Compound	Space group	Theory	Result	measured
Mn6Sb2S9	P-31m, #162	HSE06	calculated minimum direct band gap 2.30 eV	-
B2P2O7F2	P3, #143	HSE06	calculated minimum direct band gap 8.91 eV	-
Mg2ThS4	Imma	r2SCAN	calculated minimum direct band gap 2.68 eV	-
Mn3GeO8	Pm, #6	HSE06	calculated minimum direct band gap 3.14 eV; calculated Eg^SOC 3.12 eV; mass density 5.08 g/cm3; decomposition energy (negative if stable) 15 meV atom⁻¹	-
thionyl fluoride (SOF2)	Pmn2_1, #31	HSE06+D3	calculated minimum direct band gap 7.30 eV; mass density 2.07 g/cm3; decomposition energy (negative if stable) -25 meV atom⁻¹	-
AgBi(CO3)2	R3m, #160	HSE06	calculated minimum direct band gap 3.96 eV	-
Ba2AgAsTe	P63/mmc	HSE06	calculated minimum direct band gap 1.17 eV	-
Ti4TeO11	P-1, #2	HSE06	calculated minimum direct band gap 3.89 eV; mass density 4.15 g/cm3; decomposition energy (negative if stable) 1 meV atom⁻¹	-
ordered In0.5Ga0.5N	I-42d, #122	HSE06	calculated minimum direct band gap 1.53 eV; mass density 6.65 g/cm3; decomposition energy (negative if stable) 73 meV atom⁻¹	In0.5Ga0.5N (alloy, wurtzite, P63mc): band gap 1.75 eV (film, 295 K, optical absorption)
CaTiTeO6	P312, #149	HSE06	calculated minimum direct band gap 4.71 eV; calculated Eg^SOC 4.40 eV; mass density 4.48 g/cm3; decomposition energy (negative if stable) -26 meV atom⁻¹	-
GaAlSnO5	Cm	HSE06	calculated minimum direct band gap 4.54 eV; calculated Eg^SOC 4.30 eV	-
hexaindium heptasulfide (In6S7)	Pmmn, #59	HSE06	calculated minimum direct band gap 2.14 eV	In6S7 (P21/m): band gap 0.64 eV (single crystal, electrical conductivity and Hall coefficient against temperature)
K4BaU3O12	Fmm2, #42	HSE06	calculated minimum direct band gap 3.99 eV; calculated Eg^SOC 3.17 eV	-
Li3Cr(PO4)2	C2/m, #12	r2SCAN+U	calculated minimum direct band gap 3.42 eV	-
tin monoselenide (SnSe)	P2_1/m, #11	HSE06	calculated minimum direct band gap 1.09 eV; mass density 5.99 g/cm3; decomposition energy (negative if stable) 16 meV atom⁻¹	SnSe (Pnma): density 6.179 g/cm³; SnSe (orthorhombic, Pnma): smallest direct gap 1.2 eV (300 K)
WZ aluminum arsenide	-	HSE06+D3	calculated minimum direct band gap 2.63 eV; mass density 3.82 g/cm3; decomposition energy (negative if stable) 7 meV atom⁻¹	AlAs (F-43m): smallest direct gap 3.02 eV (300 K); AlAs (zincblende, F-43m): density 3.7 g/cm³ (298 K)